DFT results

| Crystal | Symmetry | System | Theory | Theoretical band-gap energy [eV] | experimental value |
|---|---|---|---|---|---|
| MgZn3S4 | P-4m2 | - | evGW0@r2SCAN | 4.06 | Zn0.75Mg0.25S (alloy, P63mc): band gap 3.95 eV (film, 300 K, optical transmission) |
| trigonal Sn₃GeS₂Se₆ | P3m1 | +2.4% [11̄00] uniaxial strain, lateral dimensions fixed | HSE12 | 0.81 | - |
| tetragonal Na₂Rb₂SeTe | P4mm | at the lattice parameters of Cs₂Na₂SeTe | r²SCAN | 2.23 | - |
| monoclinic Ca₆S₅Se | C2/m | - | LDA | 2.11 | - |